Computed values

formula; symmetry; observed; method; theoretical Eg [eV]
Cu2MgSe4Si; I-42m, No. 121; -; DFT (PBEsol); 0.78
As4Th3; I-43d, No. 220; band gap = 0.43 eV (experimental value quoted from the Gmelin handbook); HSE06 hybrid DFT; 0.59
WMoB2; I41md; -; DFT-LDA; 0.00
NaY3GeS3; I4132; -; r2SCAN meta-GGA; 0.14
BCu12Hg5InS6Se18Sn5; P1, No. 1; -; r²SCANh; 0.43
ordered Hf2.75Ti0.25N4; P-4, No. 81; -; r²SCANh; 1.72
TlAg47S24; P2/m; -; r²SCANh; 2.03
As2O6Sr3; R-3c, No. 167; -; HSE06 hybrid DFT; 4.59